Calculated properties

Calculations on B2 ScRh with RPBE yield a lattice constant a of 3.257 Å. Experiment gives it a = 3.206 Å (CsCl type).

Calculations on BaDy$_2$CuO$_5$ in Pnma with r2SCANh yield a lattice constant a of 12.121 Å, a lattice constant b of 5.645 Å and a lattice constant c of 7.127 Å. In the lab, it shows a = 12.248, b = 5.66, c = 7.173 Å (diffraction, on the paper's own axes).

Calculations on Mn7SiO12 in I41/acd with rVV10 yield a lattice constant a of 9.541 Å and a lattice constant c of 18.787 Å. Experiment gives it a = 9.427, c = 18.695 Å (diffraction).

With DFT (PBEsol), we obtain for C40 VSi$_2$ a lattice constant a of 4.524 Å and a lattice constant c of 6.326 Å. When VSi2 (P6422) is measured, a = 4.56, c = 6.36 Å (C40).